Calculated properties

- tetragonal Co₂Fe₃Pd₇ (P4̄m2): RPBE net magnetization 1.28 μB per atom
- CuMnO2 (C2/m), +1.8% shear strain between [001] and [010]: hybrid DFT (HSE06) (remark: not the ground state) maximum atom-resolved spin moment 3.352 μ_B; vs observed: CuMnO2 (C2/m): ordered moment = 3.03 μB (for Mn, roughly, at 4 K, by neutron diffraction, on a powder)
- LiZnP (F-43m), +2% biaxial strain in the (001) plane, other dimensions held: DFT (PBE) (remark: doubtful: the result may have an error that comes from the set-up or the analysis) electron effective mass m* 0.33 m₀
- orthorhombic ordered Mg₀.₄Hg₀.₆Te (Imm2): DFT-LDA electron effective mass m* 0.03 m₀
- hexagonal Cl₃F₃Sc₂ (P6̄m2): r2SCAN+rVV10 (remark: doubtful) reciprocal of the direction-averaged inverse hole effective mass 2.059 m₀
- trigonal ordered ZnSe₀.₂₅Te₀.₇₅ (P3m1): SCAN (remark: doubtful: the cell isn't fully relaxed) reciprocal of the direction-averaged inverse hole effective mass 0.256 m₀
- TaNbN2 (P3m1): DFT (PBEsol) near-Fermi-level density of states (DOS, window half-width ≈ 0.2 eV) 0.249 states/eV per atom, average electron speed at the Fermi level 3.316 10⁵ m/s
- MoSe₄Ta, atomically thin sheet, ε_yy = +2%, other strain components zero, y in-plane and ⊥ shortest lattice vector: SCAN near-Fermi-level density of states (DOS, window half-width ≈ 0.2 eV) 0.480 states/eV per atom
- rhombohedral HfLi₈O₆ (R3̄), biaxially strained by -1.5% in the (0001) plane: MACE-MPA-0+D3(BJ) (machine-learned potential) cell volume per atom 8.5 Å³ per atom
- NaLiNb2O6 (R3), +3% uniaxial strain along [0001]: DFT (PBE) (remark: doubtful: the result may have an error that comes from the set-up or the analysis) electron effective mass m* 1.57 m₀
- GeSi3O8 (C2/m), +1% biaxial strain in the (100) plane: DFT (PBE) electron effective mass m* 0.40 m₀
- rhombohedral ordered Si₀.₆Ge₀.₄ (R3̄m): optB88-vdW computed E_g 0.00 eV
- tetragonal ordered Si₀.₂₅Ge₀.₇₅ (P4̄m2), biaxially strained by +2.4% in the (001) plane: DFT (PBEsol) (remark: without LO-TO splitting) highest-frequency Γ mode without LO–TO splitting 380 cm⁻¹
- monoclinic ordered Zr₁.₅Ti₀.₅N (Pm): DFT-LDA cell volume per atom 14.6 Å³ per atom
- triclinic HfO₈TiZr₂ (P1̄), biaxially strained by -1.5% in the (001) plane: hybrid DFT (HSE06) computed smallest valence-to-conduction band gap at the same k-point 4.074 eV
- trigonal Al₂AsGaSb₂ (P3m1), biaxially strained by +2% in the (112̄0) plane: PET-MAD-S 1.6 (machine-learned potential) strain-induced change in total energy 7.524 meV/atom, average of the two in-plane principal stresses (tension taken as positive) 2.209 GPa
- rhombohedral AlInS₃ (R3̄): SevenNet-0 (machine-learned potential) bulk modulus B 72 GPa
- Al3P2As (P3m1): MS2 reciprocal of the direction-averaged inverse hole effective mass 0.355 m₀
- Ni8GeSi7 (Cm): DFT (PBEsol) enthalpy of formation -0.56 eV per atom
- A15 AuZr₃, biaxially strained by +2% in the (110) plane: optB88-vdW near-Fermi-level density of states (DOS, window half-width ≈ 0.2 eV) 1.137 states/eV per atom
- Ge (Ia-3): DFT (r2SCAN) near-Fermi-level density of states (DOS, window half-width ≈ 0.2 eV) 0.113 states/eV per atom, energy relative to the lonsdaleite phase 145.0 meV/atom
- tetragonal AlLi₂PTe (P4/mmm): DFT (r2SCAN) enthalpy of formation -0.60 eV per atom
- trigonal ordered In₀.₅Ga₀.₅As (P3m1): MS2 (remark: doubtful: it includes the strain energy of another functional's geometry) enthalpy of formation -0.25 eV per atom
- orthorhombic HfMnSi₂ (Pmn2₁): PW91 net magnetization 0.25 μB per atom